Computed values

## rhombohedral CaGe₂ (R3̄m), cell parameters taken from CaSi₂
DFT (PBEsol) results
DOS at EF: 0.160 states/eV per atom

## rhombohedral Ti₅CN₄ (R3̄m), -1% (112̄0) biaxial strain
DFT (PBEsol) results
perpendicular strain ε⊥ along the (112̄0) normal: 0.633 %

## trigonal MoTiS₃Se (P3m1)
GFN1-xTB (tight binding) results
remark: doubtful: it relaxed to a cell whose proportions differ from the given one's by over 8%
computed lowest direct bandgap: 0.402 eV

## trigonal ordered NbS₀.₅Se₁.₅ (P3̄m1)
PBE+D3(BJ) results
remark: doubtful
mean density of states in a window of roughly ±0.4 eV centred on EF: 0.700 states/eV per atom

## monoclinic ordered Ge₀.₅Si₂.₅N₄ (Pm)
HSE03 results
computed VBM–CBM gap: 5.20 eV

## rhombohedral AlGaAsSb (R3m), cell parameters taken from GaAlPSb
HSE06@PBE results
computed lowest direct bandgap: 1.135 eV

## VPtS2Se2 (P-3m1), +0.8% biaxial strain in the (0001) plane
PBE+D3(BJ) results
perpendicular strain ε⊥ along the (0001) normal: -1.127 %

## rhombohedral ordered Cd₀.₂Zn₀.₈S (R3m), under +1.5% shear between [0001] and [11̄00]
DFT (PBEsol) results
electron band mass: 0.16 m_e

## orthorhombic NbTaFe₂O₈ (Imm2)
PBE+U results
volume per atom: 11.5 A^3/atom

## trigonal AlCuAg (P3m1)
MS2 results
mean density of states in a window of roughly ±0.2 eV centred on EF: 0.304 states/eV per atom
Fermi-surface average of vF: 9.294 10⁵ m/s

## trigonal LuF₃ (P3̄m1), -3.6% [0001] uniaxial strain
PBE+D3 results
remark: doubtful; without LO-TO splitting
maximum zone-center phonon frequency (no LO-TO splitting): 547 cm⁻¹
measured: unstrained LuF3 (Pnma): highest zone-centre phonon 528 cm⁻¹ (295 K, polarized Raman)

## trigonal Ti₄S₃Se₄Te (P3m1)
GFN1-xTB (tight binding) results
remark: doubtful: it relaxed to a cell whose proportions differ from the given one's by over 8%
lowest zone-centre optic mode frequency (negative when imaginary): -29.71 cm⁻¹

## tetragonal NbAlPbLaO₆ (P4/nmm)
optB86b-vdW results
mean density of states in a window of roughly ±0.4 eV centred on EF: 0.259 states/eV per atom

## rhombohedral ordered Sn₀.₂Si₀.₃Ge₀.₅ (R3m)
SevenNet-l3i5 (machine-learned potential) results
ΔHf: 0.05 eV/atom

## Ag6SnGe (Pmm2)
PET-OMAD-S (machine-learned potential) results
remark: without LO-TO splitting
maximum zone-center phonon frequency (no LO-TO splitting): 156 cm⁻¹

## CaF2 (Fm-3m), +2% biaxial strain in the (001) plane, other dimensions held
DFT (PBE) results
computed lowest direct bandgap: 7.029 eV
measured: unstrained CaF2 (Fm-3m): smallest direct gap 12.1 eV (far-UV reflectance)

## orthorhombic Zr₂PbSnO₆ (Pmm2)
DFT (PBE) results
electron band mass: 0.36 m_e

## hexagonal ordered W₀.₂₅Mo₀.₇₅S₂ (P6̄m2), -0.8% (0001) biaxial strain
TPSS results
remark: doubtful: it includes the strain energy of another functional's geometry
strain-induced change in total energy: -4.085 meV atom⁻¹

## orthorhombic B₄N₃P (Imm2)
PBE+D3(BJ) results
electron band mass: 0.34 m_e

## monoclinic ordered Sn₁.₅Ge₁.₅N₄ (Pm), -2.25% (001) biaxial strain
mBJ results
remark: doubtful
directionally averaged hole effective mass (harmonic mean): 2.013 m_e

## orthorhombic LaSr (Cmmm)
DFT (PBEsol) results
ΔHf: 0.19 eV/atom

## tetragonal Co₂RuSi₆ (I4/mmm)
DFT-LDA results
remark: doubtful: it includes the strain energy of another functional's geometry
ΔHf: -0.50 eV/atom

## rhombohedral ordered Mg₀.₅Cd₀.₅Te (R3m), -3% (0001) biaxial strain
GW (G0W0@PBE) results
computed VBM–CBM gap: 2.29 eV

## TaNbCN (Pmn21)
DFT (PBE) results
crystallographic density Dx: 11.07 g/cm³
average nearest-neighbor distance ⟨dNN⟩: 2.231 Å